Simulation summary

Compound	Space group	System	Theory	Remark	Result	expt.
MoTa	Cmmm	-	PET-OMAD-S (machine-learned potential)	-	volume per atom 16.4 Å^3/atom	-
SrCaTiSnO6	I-4	-1.5% biaxial strain in the (100) plane	LDA	doubtful	hole conductivity effective mass (directional harmonic mean) 2.063 m_e	-
Hf2Zr2SnS10	P-3m1	+1.5% biaxial strain in the (0001) plane	PBE	-	theoretical E_g (direct) 1.331 eV	-
TaWMoP3	P-6m2	P-6m2 order with 14% unlike pairs	r2SCAN	-	electronic density of states near the Fermi level (within about 0.4 eV) 0.401 states/eV per atom; relative energy vs. P3m1 ordering -1.032 meV atom⁻¹	-
GeSi3O8	P3	-	LDA	-	theoretical E_g (direct) 4.638 eV	-
GaGe2S5Sb	-	2D sheet, with the lattice vectors of ScGe2SbS5	PBE	doubtful	conduction band minimum below the vacuum level 5.10 eV	-
S7SeSn3Ti	P3m1	-3% uniaxial strain parallel to [11-20]	rev-vdW-DF2	-	strain-induced change in total energy 7.709 meV atom⁻¹; applied uniaxial stress (σ > 0 for tension) -3.606 GPa	-
N8Si5Sn	R-3m	-	HSE06@PBE	-	theoretical E_g (direct) 3.807 eV	-
O6Ti3V	Pm	+2% uniaxial strain parallel to [010]	PBEsol	-	longest center-to-vertex distance in the O coordination polyhedron 2.144 Å; average lateral strain -0.495 %	-
Al3AsSb2	I-4m2	-	WC	-	hole conductivity effective mass (directional harmonic mean) 0.176 m_e	-
AuInSb2	R3m	-	RPBE+D3	-	ΔH_f 0.14 eV atom⁻¹	-
KCr3Mn4O12	Im-3	-	PBE+U	-	volume per atom 10.4 Å^3/atom	-
AsBrZn2	P3m1	+3% biaxial strain parallel to (11-20)	LDA	-	out-of-plane strain ε_⊥ for the (11-20) orientation -2.065 %	-
GeMg2O4	P-3m1	-	PBEsol	-	crystal density 3.977 g cm⁻³; nearest-neighbor distance averaged over all atoms 1.855 Å; cell parameter a 6.004 Å; c 4.955 Å; average Ge-site bond length (4 nearest neighbors) 1.776 Å	GeMg2O4 (olivine, Pnma): density = 4.029 g/cm³ (single crystal, 298 K)
B3Ru2	P63/mmc	-1% biaxial strain parallel to (0001)	PBEsol	-	volume per atom 9.1 Å^3/atom	unstrained B3Ru2 (P63/mmc): volume = 9.36 Å³/atom (diffraction)
BiS3Sb	R3m	-	PBE+D3(BJ)	-	elastic tensor component C33 40.69 GPa; elastic tensor component C44 23.83 GPa	-